Computed values

Formula & Space group & Case & experiment & Method & Remark & Result \\
\hline
Rb$_2$AgTaS$_4$ & #2 & - & - & r2SCAN & - & calculated max. energy gap near E$_F$ 2.848 eV; calculated energy gap between occupied and unoccupied states 2.848 eV \\
monoclinic zinc tungstate & - & - & - & CAM-B3LYP & - & calculated max. energy gap near E$_F$ 7.603 eV; calculated energy gap between occupied and unoccupied states 7.603 eV \\
ScNiF$_5$ & #15 & - & - & DSH & not the ground state & calculated max. energy gap near E$_F$ 11.09 eV; calculated energy gap between occupied and unoccupied states 11.09 eV; maximum spin magnetic moment on a single atom 1.865 μ_B \\
beta-tellurium trioxide & - & rhenium dopant on a tellurium site, 1 in 8 & undoped TeO3 (VF3-type rhombohedral (phase I, beta-TeO3), R-3c): band gap 3.25 eV (powder) & HSE06 & - & calculated max. energy gap near E$_F$ 2.947 eV; calculated energy gap between occupied and unoccupied states 0.000 eV \\